Simulation summary

MoNi2 (space group Cmcm); PBEsol; electrical resistivity at 300 K 15.8 μΩ-cm
TaNbMo (space group Imma), on the lattice of ZrNbMo; r2SCAN; electrical resistivity at 300 K 20.1 μΩ-cm
AlGaCuTa (space group Pmmm); r2SCAN; electrical resistivity at 300 K 7.8 μΩ-cm
YCu4Zn2 (space group I4/mmm); r2SCAN; electrical resistivity at 300 K 15.3 μΩ-cm
Cu3Al5 (space group Cmm2); r2SCAN; electrical resistivity at 300 K 5.6 μΩ-cm
GaSc3O (space group P63/mmc); r2SCAN; electrical resistivity at 300 K 120.4 μΩ-cm
GaPt2Mg4Si (space group P-6m2); r2SCAN; electrical resistivity at 300 K 7.5 μΩ-cm
fluorite-type PtGa2 (space group Fm-3m), -1% uniaxial strain along [001]; PBEsol; electrical resistivity at 300 K 11.3 μΩ-cm [measured: unstrained PtGa2 (Fm-3m): resistivity = 19.05 μΩ cm (single crystal, 293 K, four-probe)]